Q: What does r2SCAN give for GaScP2O8 (space group P-4, #81) (-1% (001) biaxial strain)?
A: The calculated smallest direct gap is 5.730 eV.

Task: estimate the GLLB-SC result for 4H-ZnSe (space group P63mc).
Answer: calculated smallest direct gap 2.119 eV
As measured, ZnSe (F-43m) has a band gap of 2.8 eV (0 K).

Task: estimate the WC result for SnGe3O8 (space group Immm, #71).
Answer: calculated smallest direct gap 1.171 eV

Q: What does GW (G₀W₀@PBE) give for AlInN2 (space group P3m1, #156) (+1.5% strain along the [0001] axis, no transverse cell relaxation)?
A: The calculated smallest direct gap is 1.609 eV.
As measured, Al0.5In0.5N (alloy, wurtzite, P63mc) has an optical gap of 2.56 eV (film, sputtered on sapphire, degenerate n-type 10^20-10^21 cm-3, Burstein-Moss shifted).

Q: What does PBEsol give for zinc-blende GaN (space group F-43m)?
A: The calculated smallest direct gap is 1.728 eV.
In the lab, it shows a band gap of 3.3 eV (zincblende, low temperature).

Q: What does HSE06@PBE give for HgPbSSe (space group P3m1)?
A: The calculated smallest direct gap is 1.221 eV.

Task: estimate the HSE06@PBE result for cubic potassium niobium oxide (-2% (001) biaxial strain).
Answer: calculated smallest direct gap 4.097 eV

Task: estimate the PBEsol result for strontium zinc tungstate (space group Fm-3m, #225) (P = 4 GPa).
Answer: calculated smallest direct gap 3.034 eV

Task: estimate the PBEsol result for InAlP2 (space group P3m1) (-2% biaxial strain in the (11-20) plane).
Answer: calculated smallest direct gap 1.464 eV
Experiment gives In0.5Al0.5P (zincblende random alloy, F-43m) a smallest direct gap of 2.6 eV (film, low-temperature optical absorption).

Q: What does HSE06@PBE give for Cd8SSe7 (space group Pm, #6) ([100]–[010] shear strain: +4.5%)?
A: The calculated smallest direct gap is 1.493 eV.

Q: What does PBEsol+D3 give for GaCuCl4 (space group Cmmm, #65) (P = 2 GPa)?
A: The calculated smallest direct gap is 0.252 eV.

Q: What does HSEsol give for PbTe (space group Fm-3m)?
A: The calculated smallest direct gap is 0.948 eV.
Measurements on PbTe (Fm-3m) find a smallest direct gap of 0.32 eV (rocksalt, 300 K).

Q: What does PBEsol give for GeSi2O6 (space group C222) (+0.5% uniaxial strain along [010])?
A: The calculated smallest direct gap is 4.645 eV.

Task: estimate the PBE result for a 2D sheet of Sc4Te3Se3.
Answer: calculated smallest direct gap 0.711 eV

Task: estimate the AM05 result for BST50 (space group P4/mmm, #123) (lattice parameters set to BaSrHf2O6 values).
Answer: calculated smallest direct gap 1.679 eV
In the lab, BaSrTi2O6 (alloy, Pm-3m) shows a smallest direct gap of 3.96 eV (film, optical transmittance).

Q: What does HSE06@PBE give for CaKCO3F (space group P-6m2, #187) (under biaxial strain of -3.6% in the (0001) plane, other dimensions fixed)?
A: The calculated smallest direct gap is 6.364 eV.